Calculated properties

At the r²SCAN+rVV10 level, SrZnSb$_{2}$ [No. 62] shows a volumetric mass density of 5.96 g/cm³, an energy relative to competing phases of -13 meV/atom, a cohesive energy of 3.00 eV atom⁻¹ and a D(E$_{F}$) of 0.05 per eV per atom.
At the DFT (r2SCAN) level, RbAlO$_{2}$ [No. 227] shows a formation enthalpy of -2.8 eV atom⁻¹.
At the DFT (r2SCAN) level, TlBa$_{2}$NbO$_{6}$ [No. 12] shows a cell volume per atom of 15 Å3/atom.
At the r²SCAN, at 300 K with vibrations level, B1 HfN shows an equilibrium volume at room temperature (r2SCAN + phonons) of 11.69 Å3/atom. Experiment gives HfN (Fm-3m) a volume of 11.53 Å³/atom (diffraction).